Y2Ti3O9 (110) surface [Pnma, orthorhombic] by DFT (r2SCAN) -> surface formation energy 1.30 J/m²
N [P42/mnm, tetragonal] by r²SCAN, with a whole hole -> absorption cross-section at the first N K-edge peak with a full core hole 12.064 Mb, full-core-hole first-peak position in N 1s XAS 400.8 eV, position of the first maximum in the first derivative of the full-core-hole N K-edge XAS spectrum 400.5 eV, N K-edge XAS energy at maximum intensity, E_max (FCH) 400.8 eV
Sr3Co(CN)3 [P63/m, hexagonal] by DFT (r2SCAN) -> ρ_calc 3.78 g/cm^3, formation energy ΔEcp relative to the most competing phases -92 meV/atom, cohesive energy of the solid 5.46 eV atom⁻¹
Ag2BeSiSe4 [I-42m, tetragonal] by revTPSS -> heat of formation -0.29 eV atom⁻¹
CuTe3 (110) surface [Im-3m, cubic] by r²SCAN+rVV10 -> surface formation energy 0.29 J/m²
Ag3In4AsS6 [R3, rhombohedral] by DFT (r2SCAN) -> ρ_calc 4.95 g/cm^3, formation energy ΔEcp relative to the most competing phases 6 meV/atom, cohesive energy of the solid 3.32 eV atom⁻¹
LaYNi2O7 [Imma, orthorhombic] by r²SCAN+U -> net magnetic moment μ 0.00 μB per atom
TlInSeS [R3m, rhombohedral] by HSE06+D3 -> formation energy ΔEcp relative to the most competing phases 18 meV/atom
Hf2As3Se [P4mm, tetragonal], spin-orbit: if heavy by the Boltzmann equation for a metal (on r²SCAN's electron-phonon coupling, with PBEsol's spin-orbit correction) -> ρph(300 K) 18.91 micro-ohm cm, phonon-limited resistivity at 300 K along the most conductive direction (r2SCAN, with any spin-orbit correction) 12.97 micro-ohm cm, resistivity along the most resistive direction divided by that along the least resistive (r²SCAN, any spin-orbit correction included) 17.38, electronic mean free path ℓ at T = 300 K from r²SCAN, with any spin–orbit coupling correction included 11.7 nm, Drude relaxation time at 300 K (r2SCAN, with any spin-orbit correction) 10.2 fs, 300 K resistivity of 8-nm-wide square nanowires from r2SCAN, corrected for spin-orbit interaction where applicable 34.2 micro-ohm cm
Bi2Ti2O7 [I-42d, tetragonal] by HSE06, on the structure from r²SCAN+rVV10 -> ion-clamped dielectric constant from the HSE06 hybrid functional 6.19
β-Y2Si2O7 [C2/m, monoclinic] by hybrid DFT (HSE06) -> computed Eg (direct) 6.60 eV, computed fundamental gap including spin–orbit effects 6.60 eV
Cr2S3 [R-3c], temperature: 300 by DFT (r2SCAN) (remark: without scattering by spins) -> lattice thermal conductivity along the most conductive direction at 300 K (BTE, r2SCAN) 29.43 W/mK, isotopically pure average lattice thermal conductivity at 300 K (r2SCAN, BTE) 25.43 W/mK, r2SCAN phonon thermal conductivity in the a direction at 300 K from Boltzmann transport theory 22.42 W/mK, κ_lat,b (300 K, BTE, r2SCAN) 22.42 W/mK, r2SCAN BTE lattice thermal conductivity along c at 300 K 29.43 W/mK; vs experiment: Cr2S3 (phase not stated): thermal conductivity 2.43 W/(m K)
KCaCdAlS4 (110) surface [Pc, monoclinic] by DFT (r2SCAN) -> surface formation energy 0.40 J/m²
K7GeO4(PO4) [P21, monoclinic], compare: mixture by RPBE -> V_RPBE 20.97 Å³ per atom, RPBE formation energy -1.750 eV atom⁻¹
TiGa3 [Pm-3m, cubic] by DFT (r2SCAN) -> net magnetic moment μ 0.00 μB per atom
full-Heusler Ru2HfSn by r²SCAN+rVV10 -> modulus of elasticity in shear 126 GPa, E 319 GPa
Bi7Pt10O24 [P1] by DFT (r2SCAN) -> modulus of elasticity in shear 48 GPa, E 128 GPa
Pb2HgSe3 [R3m, rhombohedral] by hybrid DFT (HSE06) -> computed bandgap 0.95 eV
RbZn2Sb2 [Pnma], (100) surface by DFT (r2SCAN) -> work function Φ 2.66 eV
4H-SiC by r²SCAN, for one domain at 0 K -> magnitude of the longitudinal piezoelectric coefficient d33 along c 0.2 pC/N
Li4Mg4Pt2Au2In3Al [Cmm2] by DFT (r2SCAN) -> bulk modulus B 83 GPa
AgI [P63mc, hexagonal] by full matrix elements in PBEsol, on HSE06's bands -> μe from full e–ph matrix elements 130 cm2/V·s
GdFeO3 [R3c, rhombohedral] by r²SCAN+U (remark: without LO-TO splitting) -> highest Γ-point phonon frequency 673 cm⁻¹; vs experiment: GdFeO3 (Pnma): highest zone-centre phonon 640.5 cm⁻¹ (powder, 80 K, Raman)
KNaAl2Sb8 [Pm] by hybrid DFT (HSE06) -> computed bandgap 0.48 eV
CdBe4Te5 [P-4m2], temperature: 300 by Boltzmann equation in the hybrid HSE06 -> orientationally averaged κph at T = 300 K from the BTE with HSE06 force constants 11.88 W/mK, κL along the lowest-κ direction at 300 K (HSE06, BTE) 4.78 W/mK, HSE06 Boltzmann-transport lattice thermal conductivity anisotropy (highest/lowest direction) at 300 K 3.22, mean frequency-normalised phonon linewidth at 300 K from HSE06 Boltzmann transport 0.54 %, relative weight of the Wigner coherence term in κ_lat at 300 K (BTE with the HSE06 hybrid functional) 1.18 %
BaSrF (103) surface [P4/nmm, tetragonal] by DFT (r2SCAN) -> surface formation energy 0.40 J/m²
ZrSn2O6 [P42/mnm, tetragonal], temperature: 300 by DFT (r2SCAN) -> r2SCAN BTE lattice thermal conductivity along c at 300 K 29.67 W/mK
LiZrPtGa [F-43m] by hybrid DFT (HSE06) -> heat of formation -0.99 eV atom⁻¹
BaCdSiS4 [Ama2] by r²SCAN+rVV10 -> hydrostatic piezoelectric strain constant 2.0 pC/N, minimum principal converse piezoelectric coefficient d with the field along the polar axis -4.6 pC/N, max. piezoelectric shear coefficient d_shear 14.9 pC/N, highest piezoelectric coupling k² for thickness-shear vibration 5.2 %
ZrFePo [F-43m, cubic] by DFT (r2SCAN) -> computed Eg (direct) 1.16 eV
ZnGaON [P3m1] by DFT (r2SCAN) -> heat of formation -1.14 eV atom⁻¹
PtO2 [R-3m] by r²SCAN+D4 -> V/N 12.0 Å³ per atom